Computed values

Ga2GeS (I-42d); derived from G₀W₀@HSE06; widening of HSE06's gap by G0W0: 0.22 eV
orthorhombic Ba$_{3}$FeSbO$_{7}$ (No. 63); r2SCAN; net moment: 0.00 μB/atom
perovskite lutetium chromite; r2SCAN; largest atomic moment: 2.34 μB; magnetisation: 0.00 T; lead of parallel spins over the best other order: -27 meV per magnetic atom; vs lab value: ordered moment 2.5 μB (orthorhombic perovskite, for Cr, neutron diffraction)
rhombohedral SrCu$_{2}$Ga (No. 166), (10-17) surface plane; r2SCAN; surface energy: 0.98 J/m2
trigonal Li$_{2}$CeN$_{2}$ (No. 164); HSE06; computed least direct gap: 2.80 eV
LiBaInBi2 (I-4m2); r2SCAN+rVV10; bulk modulus: 36 GPa
Cu2HgSiTe2S2 (C2); r2SCAN; net moment: 0.00 μB/atom
coesite (silicon dioxide); diffusion Monte Carlo on cohesion (with LDA's fixed nodes, against r2SCAN); correction by diffusion Monte Carlo to the cohesive energy: 0.04 eV per atom
triclinic La$_{4}$MgMo$_{2}$O$_{12}$ (No. 2); r2SCAN+U; computed least direct gap: 1.54 eV
orthorhombic Tb$_{4}$ZnSi$_{3}$ (No. 25); r2SCAN; energy of formation: -0.78 eV/atom
tetragonal AgCuI$_{2}$ (No. 122); r2SCAN+rVV10; density: 5.82 g/cm³; cohesive energy: 2.76 eV/atom
Sr2Cu(SeO3)2Cl2 (P21/c); r2SCAN; lead of the best altermagnetic order over the best other: -11.9 meV per magnetic atom
wurtzite beryllia; r2SCAN; net moment: 0.00 μB/atom
monoclinic Y$_{2}$O$_{2}$(O$_{2}$) (No. 12), (11-1) surface plane; PBEsol; ionization energy: 5.06 eV
monoclinic Al$_{2}$TeS$_{2}$ (No. 9), (010) surface plane; r2SCAN; ionization energy: 5.81 eV
monoclinic AgAlSeS (No. 9); r2SCAN; electronic permittivity by r2SCAN: 5.68
orthorhombic YZrCo$_{6}$B$_{4}$ (No. 47); r2SCAN; energy of formation: -0.44 eV/atom
cubic TiV$_{2}$O$_{4}$ (No. 227); the RPA on the spins' coupling (on r2SCAN+U's orbitals); lead of parallel spins by the RPA: -202 meV per magnetic atom
PdSe (P42/m); r2SCAN; density: 7.68 g/cm³; energy above competing phases: -22 meV/atom; cohesive energy: 3.70 eV/atom; states at Fermi level: 0.05 per eV per atom; vs lab value: density 7.8 g/cm³
spinel MnFe2O4 (Fd-3m); r2SCAN+U; bulk modulus: 172 GPa; vs lab value: bulk modulus 185 GPa (spinel)
Mg2Pd5 (C2/m); r2SCAN; energy of formation: -0.50 eV/atom
orthorhombic ZrFeSi (No. 62), non-spin-polarized; r2SCAN; density: 6.58 g/cm³; cohesive energy: 5.63 eV/atom; states at Fermi level: 0.325 per eV per atom
β-cobalt aluminide, (111) surface plane; r2SCAN; surface energy: 2.61 J/m2
tetragonal Zr$_{2}$Ir (No. 140), (111) surface plane; r2SCAN; work function: 3.84 eV
β-beryllium nitride; HSE06; computed band gap: 4.64 eV; vs lab value: Be3N2 (Ia-3): band gap 3.8 eV (film, ellipsometry)
rhombohedral CuTaO$_{3}$ (No. 167); the RPA on the bulk modulus (on r2SCAN's orbitals); bulk modulus by the RPA: 215 GPa
hexagonal YMgIn (No. 189); r2SCAN+rVV10; volume: 25.1 Å³/atom
Rb3Au3Sb2 (R-3m); r2SCAN+rVV10; volume: 32.2 Å³/atom; vs lab value: volume 32.49 Å³/atom (diffraction)
perovskite YVO$_{3}$ (No. 62); r2SCAN+U+rVV10; volume: 11.2 Å³/atom; vs lab value: volume 11.14 Å³/atom (diffraction)
zinkosite (zinc sulphate); r2SCAN; volume: 11.4 Å³/atom; vs lab value: volume 11.55 Å³/atom (diffraction)
tetragonal Ti$_{4}$Al$_{3}$ (No. 139); r2SCAN+rVV10; largest atomic moment: 0.68 μB; magnetisation: 0.00 T; size of the spin polarisation at Fermi level: 0.00 %; lead of parallel spins over the best other order: -33 meV per magnetic atom
Ba4In6O13 (Iba2); PBEsol; volume: 15.6 Å³/atom; vs lab value: volume 15.51 Å³/atom (diffraction)